Calculated properties

compound & symmetry & system & theory & remark & result & lab value \\
\hline
reidite (zirconium orthosilicate) & - & under biaxial strain of +2% in the (100) plane & GGA-PBEsol & - & lowest zone-centre optic mode frequency (negative when imaginary) 185.4 cm-1; mean electronic dielectric constant ε∞ 4.610; mean long-wavelength refractive index 2.147 & unstrained ZrSiO4 (phase not stated): electronic permittivity = 3.8 (from refractive index squared); unstrained ZrSiO4 (zircon): refractive index = 1.923 (at 589 nm, birefringent) \\
Fe2GaO4 & Imma & +2.4% biaxial strain in the (001) plane & MACE-MPA-0 (machine-learned potential) & - & total energy per atom referenced to zero strain 5.045 meV atom⁻¹; avg. in-plane stress (+ = tension) 2.947 GPa & - \\
ordered Hg0.125Cd0.875S0.75Te0.25 & P3m1 & - & GGA-PBEsol & - & a-axis length 4.238 angstrom; unit cell dimension c 27.83 angstrom; mass per unit volume 5.506 g/cm3; average nearest-neighbor distance 2.560 angstrom; d_min(Cd–first shell) 2.506 angstrom; largest Cd–ligand distance in the first coordination shell 2.821 angstrom & - \\
GdYH2O4 & Pm & - & GGA-PBEsol & - & average distance from the Gd site to its 7 nearest neighbors 2.355 angstrom & - \\
HfZrSi2O8 & P2 & - & r²SCAN & - & mass per unit volume 6.311 g/cm3; average nearest-neighbor distance 1.811 angstrom; a-axis length 4.477 angstrom; cell parameter along the b axis 5.400 angstrom; unit cell dimension c 4.939 angstrom; conventional unit cell angle β 90.53 degrees & - \\
ordered PtTeSe0.5S0.5 & P3m1 & - & PBE+D3(BJ) & - & ρλ product along [001] 27.28 10⁻¹⁶ Ω m² & - \\
tungsten phosphide & I4_1md & - & GGA-PBE & - & elastic stiffness c13 169.2 GPa; elastic stiffness c33 329.6 GPa; elastic stiffness c44 113.1 GPa; νH 0.286; polycrystalline longitudinal sound velocity 5.746 km/s; aggregate shear-wave velocity VS 3.145 km/s & - \\
Co2Ru2TaTi & Imm2 & - & GGA-PBEsol & - & electronic density of states near the Fermi level (within about 0.2 eV) 1.208 states/eV per atom & - \\
nordenskiöldine (B2CaO6Sn) & - & - & GGA-PBE & - & a-axis length 4.919 angstrom; unit cell dimension c 16.35 angstrom; mass per unit volume 4.019 g/cm3; average nearest-neighbor distance 1.559 angstrom; d_min(Sn–first shell) 2.091 angstrom; largest Sn–ligand distance in the first coordination shell 2.091 angstrom & a = 4.85 Å (nordenskioldine), density = 4.2 g/cm³ (nordenskioldine, dolomite type, measured specific gravity) \\
ordered ScGe0.5Si0.5 & Amm2 & - & GGA-PBEsol & - & cell volume per atom 18.1 Å³ per atom & - \\
GeHfO4 & Cmmm & - & PW91 & - & calculated lowest direct bandgap 1.510 eV & - \\
Sr3Ni6P2Sb4 & Immm & - & GGA-PBE & - & maximum site-projected spin moment 0.000 μ_B & - \\
As2TaW & Pmm2 & -3.6% biaxial strain parallel to (100), zero out-of-plane strain & PET-OMat-S (machine-learned potential) & without LO-TO splitting & highest Γ-point phonon frequency 295 cm-1 & - \\
ordered Sr0.5Ca0.5SnO3 & I-42m & - & MACE-MPA-0 (machine-learned potential) & without LO-TO splitting & highest Γ-point phonon frequency 726 cm-1 & - \\
Ta4CN & P-3 & - & GGA-PBEsol & - & cell volume per atom 13.3 Å³ per atom & - \\
willemite-II Si3N4 & I-43d & +2% uniaxial strain along [111] & GGA-PBEsol & - & cell volume per atom 9.7 Å³ per atom & unstrained Si3N4 (P63/m): volume = 10.39 Å³/atom (150 K, diffraction) \\